{"compound": "PNF2", "space_group": "Cmc21", "system": "Sn at the P position, sublattice concentration 1/8", "method": "GW (G₀W₀@r²SCAN)", "calculated width of the largest electronic gap close to EF [eV]": 4.080, "calculated occupied-unoccupied gap [eV]": 2.518}
{"compound": "ordered Mg0.4Zn0.6S0.6Te0.4", "space_group": "R3m", "system": "(11-20) surface plane, 6.1 Å thin film", "method": "WC", "remark": "doubtful: it includes the strain energy of another functional's geometry", "surface energy per unit area [J m⁻²]": 0.48}
{"compound": "YbPt3", "space_group": "Pm-3m", "method": "DFT (PBEsol)", "remark": "doubtful: the cells may be in different spin or electronic states, so their differences needn't come from the stated change", "density of states N(E) averaged over approximately EF ± 0.4 eV [states/eV per atom]": 4.480}
{"compound": "TiTaNi2Al4", "space_group": "Pmm2", "method": "HSE12", "calculated band gap Eg [eV]": 0.00}
{"compound": "Ti2Cu3Al3", "space_group": "Pmmm", "system": "In substituting for Al (site 2 of 3), 1 in 12", "method": "DFT (PBEsol)", "substitutional energy [eV]": 0.60}
{"compound": "VB2F8", "space_group": "C2/m", "system": "neutral Li in an interstitial position, supercell of 33 atoms", "method": "r²SCAN+D3(BJ)", "net spin magnetic moment per cell [μB]": 10, "largest single-site spin moment (m_max) [μB]": 2.738}
{"compound": "Ti2CuH2", "space_group": "I4/mmm", "system": "(100) surface plane, 7.8 Å thin film", "method": "HSE06 hybrid DFT", "calculated band gap Eg [eV]": 0.00}
{"compound": "purple plague (AuAl2)", "space_group": "Fm-3m", "system": "Ir at the Al position, sublattice concentration 1/16", "method": "r2SCAN meta-GGA", "density of states N(E) averaged over approximately EF ± 0.4 eV [states/eV per atom]": 0.335}
{"compound": "CuHg2InS4", "space_group": "Pmn21", "system": "Ni at the Cu position, sublattice concentration 1/4", "method": "r²SCAN+rVV10", "substitutional energy [eV]": 0.45}
{"compound": "Hf2Ti2SnS10", "space_group": "C2/m", "method": "rVV10", "remark": "without LO-TO splitting", "highest optical phonon frequency at Γ [cm⁻¹]": 334}
{"compound": "SrAlNbO5", "space_group": "C2/c", "method": "SevenNet-0 (machine-learned potential)", "arithmetic mean of the Voigt and Reuss shear moduli [GPa]": 52.28, "E_VRH [GPa]": 134.9, "Poisson's ratio (Voigt–Reuss–Hill average)": 0.290, "longitudinal wave speed cL in a polycrystal [km s⁻¹]": 6.393, "S-wave velocity of the polycrystalline material [km s⁻¹]": 3.476, "elastic-constant Debye temperature TD [K]": 481.4}
{"compound": "B4 MgSe", "system": "Sb at the Se position, sublattice concentration 1/24", "method": "AM05", "net spin magnetic moment per cell [μB]": 0.997, "largest single-site spin moment (m_max) [μB]": 0.256}
{"compound": "Ta2NbW5", "space_group": "I4/mmm", "method": "r2SCAN meta-GGA", "density of states N(E) averaged over approximately EF ± 0.2 eV [states/eV per atom]": 0.431}
{"compound": "hcp Co", "space_group": "P63/mmc", "system": "(0001) surface plane, 9.9 Å thin film", "method": "DFT-LDA", "density of states N(E) averaged over approximately EF ± 0.2 eV [states/eV per atom]": 0.962, "spin polarisation in the vicinity of the Fermi level [%]": -57.24, "largest single-site spin moment (m_max) [μB]": 1.670, "magnetocrystalline anisotropy energy (MAE, easy axis positive) [meV/atom]": 0.075, "magnetocrystalline anisotropy energy per unit film area (positive for an easy axis) [mJ/m²]": 1.181, "mL (most magnetic element) [μB]": 0.067}
{"compound": "La2Ir4AlSn3", "space_group": "P-4m2", "system": "neutral H in an interstitial position, supercell size: 30 atoms, reference: pure elements", "method": "PET-MAD-S 1.6 (machine-learned potential)", "formation energy [eV]": -0.31}
{"compound": "MnFe3", "space_group": "P63/mmc", "system": "(0001) surface plane, 5.8 Å thin film", "method": "HSE06 hybrid DFT", "net magnetic moment μ [Bohr magnetons per atom]": 3.36}
{"compound": "HfTiMoSi6", "space_group": "P2", "system": "Ag at the Ti position, sublattice concentration 1/4", "method": "r²SCAN+SOC", "remark": "doubtful: it includes the strain energy of another functional's geometry", "substitutional energy [eV]": 4.06}
{"compound": "ordered Sn0.25Ge0.75", "space_group": "P2/m", "system": "(100) surface plane, 20.5 Å layer with hydrogen surface passivation", "method": "r2SCAN meta-GGA", "film thickness t between the outermost non-hydrogen atom centers [angstrom]": 18.04, "shortest distance between non-H atoms [angstrom]": 2.447}
{"compound": "V3TaNb2C6", "space_group": "P-1", "system": "W at the Nb position, sublattice concentration 1/4", "method": "HSE06 hybrid DFT", "density of states N(E) averaged over approximately EF ± 0.4 eV [states/eV per atom]": 0.318}
{"compound": "Ti5IrGa2", "space_group": "I4/mmm", "system": "neutral Ir on the Ga site, supercell of 32 atoms", "method": "MGGAC", "density of states N(E) averaged over approximately EF ± 0.4 eV [states/eV per atom]": 0.806}
{"compound": "Ta2IrNi8", "space_group": "C2/m", "method": "HSE06 hybrid DFT", "remark": "doubtful: the average over energy may be far from the value at the Fermi level itself, and can even change the other way", "density of states N(E) averaged over approximately EF ± 0.4 eV [states/eV per atom]": 0.562}
{"compound": "ordered Hg0.5Zn0.5Se", "space_group": "Pna21", "system": "(100) surface plane, 10.7 Å thin film", "method": "r2SCAN meta-GGA", "surface energy per unit area [J m⁻²]": 0.25}
{"compound": "Hf2ZrRh", "space_group": "P4/mmm", "method": "DFT (PBEsol)", "density of states N(E) averaged over approximately EF ± 0.4 eV [states/eV per atom]": 0.962}
{"compound": "LuMoO4", "space_group": "C2/c", "method": "DFT (PBEsol)", "density of states N(E) averaged over approximately EF ± 0.4 eV [states/eV per atom]": 0.316, "spin polarisation in the vicinity of the Fermi level [%]": 68.07, "largest single-site spin moment (m_max) [μB]": 0.426}
{"compound": "CaO", "system": "Ge at the O position, sublattice concentration 1/27", "method": "HSE06 hybrid DFT", "remark": "doubtful: the run may have ended in a false, metastable or unconverged electronic or spin state", "calculated width of the largest electronic gap close to EF [eV]": 1.777, "calculated occupied-unoccupied gap [eV]": 0.000, "experiment": "undoped CaO (Fm-3m): band gap 7.0 eV"}
{"compound": "Co3Ni5", "space_group": "Cmmm", "method": "DFT (PBEsol)", "longitudinal wave speed cL in a polycrystal [km s⁻¹]": 6.493, "S-wave velocity of the polycrystalline material [km s⁻¹]": 3.571, "elastic-constant Debye temperature TD [K]": 543.0}
{"compound": "NiAl5", "space_group": "P4/mmm", "system": "(110) surface plane, 9.9 Å thin film", "method": "DFT-LDA", "density of states N(E) averaged over approximately EF ± 0.2 eV [states/eV per atom]": 0.405}
{"compound": "Ge6SnSe8", "system": "neutral missing Ge atom in a sheet, supercell of 30 atoms", "method": "HISS", "calculated width of the largest electronic gap close to EF [eV]": 1.289, "calculated occupied-unoccupied gap [eV]": 1.289}
{"compound": "Sc2Ir6B", "space_group": "Fm-3m", "method": "r2SCAN meta-GGA", "unit-cell edge length a [angstrom]": 8.011, "ρ_calc [g/cm3]": 16.20, "average nearest-neighbor distance [angstrom]": 2.243, "average distance between Sc and its 12 nearest neighbours [angstrom]": 2.833, "experiment": "a = 7.965 Å (ordered double perovskite boride (boron-vacancy ordered, K2PtCl6-type arrangement), X-ray diffraction)"}
{"compound": "LiZnCl3", "system": "sheet", "method": "DFT (PBEsol)", "valence band maximum below the vacuum level [eV]": 7.79}
{"compound": "Bi3Se3O", "space_group": "P63/m", "system": "F at the O position, sublattice concentration 1/4", "method": "HSE06 hybrid DFT", "substitutional energy [eV]": -0.18}
{"compound": "Mg3Ir2PdIn3", "space_group": "P-62m", "system": "(10-10) surface plane, 13.3 Å thin film", "method": "HSE06 hybrid DFT", "workfunction [eV]": 4.11}